* Zn3Hg3Se5Te (C2/m): MS1 electronic DOS in a window of about ±0.4 eV centered on the Fermi energy 0.281 states/eV per atom
* AsHSr (R3m): PBEsol hole effective mass m_h* harmonically averaged over directions 0.229 m0, median photon energy of the optical transitions 3.607 eV
* Mn4Rh4Ir3PtSi4 (P-43m): HISS computed band-gap energy 0.00 eV
* GeMn3 (Pm-3m): PBEsol elastic stiffness coefficient c12 202.4 GPa, elastic stiffness coefficient c44 140.4 GPa, maximum atom-resolved spin moment 1.678 Bohr magnetons, Poisson's ratio from the Hill-averaged bulk and shear moduli 0.357 [experiment: GeMn3 (P63/mmc): ordered moment 2.2 μB (for Mn, give or take 0.1, at 10 K, by polarised neutron diffraction, on a single crystal)]
* LiCa2AlSe4 (I-4): PBEsol elastic stiffness coefficient c13 32.31 GPa, elastic stiffness coefficient c33 26.13 GPa, elastic stiffness coefficient c44 13.94 GPa, Poisson's ratio from the Hill-averaged bulk and shear moduli 0.404, polycrystalline P-wave velocity 3.251 km/s, S-wave velocity of the polycrystalline material 1.306 km/s
* C2CdN2Se2 (P21/c): r²SCAN+D3(BJ) mass per unit volume 3.809 g/cm³, mean nearest-neighbour distance 1.516 Å, a-axis length 5.750 Å, unit-cell edge length b 3.921 Å, c lattice constant 12.47 Å, β (conventional cell) 91.29 °
* NbAu2Co (P4/mmm), on the lattice of NbIr2Co: HSE06 net magnetic moment μ 0.57 Bohr magnetons per atom
* Al2BaO6Ti (R-3): TASK median photon energy of the optical transitions 10.79 eV